We ran r2SCAN on γ′-AlNi3 [Pm-3m] (+3.6% (110) biaxial strain) and found that its electronic DOS in a window of about ±0.2 eV centered on the Fermi energy is 0.592 states/eV per atom, its ⟨v_F⟩ is 2.983 10⁵ m/s, its spin polarization near the Fermi level is -61.88 %, its maximum local spin moment is 0.372 Bohr magnetons, its E_strained − E_unstrained is 34.48 meV per atom and its mean in-plane stress σ_∥ (positive = tensile) is 13.14 GPa. Measurements on unstrained AlNi3 (cubic Cu3Au type (L1_2), Pm-3m) find an ordered moment of 0.075 μB (for Ni, magnetisation).
We ran HSE06 on Rb5AgO2Te [P4/mmm] and found that its calculated band gap E_g is 2.4 eV.
When ordered Cs1.5Rb0.5PdTeSe [P1] is calculated with PBEsol (remark: doubtful), the static relative permittivity is 11.
We ran HSE06 on Cd4STe3 [Cm] and found that its calculated direct gap E_g,dir is 1.249 eV.
When AlAuYLi [F-43m] is calculated with r2SCAN, the formation enthalpy is -0.7 eV per atom.
When Al3PAsSb [P3m1] is calculated with PBEsol (remark: without LO-TO splitting), the top zone-centre optical mode is 433 cm^-1.
When CaGe2Si2 [P6_3/mmc] is calculated with HSE06, the calculated band gap E_g is 0.0 eV.
When Si4GeC3 [P-43m] (-0.8% biaxial strain in the (001) plane) is calculated with PBEsol (remark: without LO-TO splitting), the top zone-centre optical mode is 661 cm^-1.
We ran PET-OMat-S (machine-learned potential) on Al4NiPt2Cu [Cmmm] (remark: doubtful: it relaxed to a cell whose proportions differ from the given one's by over 8%) and found that its atomic volume is 14 Å³/atom.
When Mo2YSi2C [P4/mmm] is calculated with r2SCAN, the formation enthalpy is -0.5 eV per atom.
When Hf2ThO3I6 [Cm] is calculated with HSE06+D3(BJ), the bulk modulus B is 54 GPa.
We ran HSE06 on Li3PS4 [P-43m] and found that its calculated direct gap E_g,dir is 4.392 eV.